ErSi (Cmcm): theory against experiment

Volume. Calculations give 21.03 Å³/atom with PET-OMat (a learned potential that was trained on PBE), at its own relaxed structure and not DFT's, 20.39 Å³/atom with MS2, 22.1 Å³/atom with vdW-DF2, 19.77 Å³/atom with DFT-LDA, 20.78 Å³/atom with HSE06 hybrid DFT, 20.31 Å³/atom with DFT (PBEsol), 20.6 Å³/atom with vdW-DF3-opt2, 20.5 Å³/atom with vdW-DF-cx, 20.85 Å³/atom with BEEF-vdW, 20.83 Å³/atom with r2SCAN meta-GGA, 21.49 Å³/atom with RPBE, 20.71 Å³/atom with PBE0, 20.99 Å³/atom with DFT (PBE) and 21.85 Å³/atom with BLYP. Measurements give 20.49 Å³/atom (diffraction) and 20.52 Å³/atom (diffraction).

Density. Calculations give 7.73 g/cm³ with DFT (PBE), 7.79 g/cm³ with r2SCAN meta-GGA and 7.84 g/cm³ with optB86b-vdW. Measurements give 7.852 g/cm³ (TlI type, X-ray).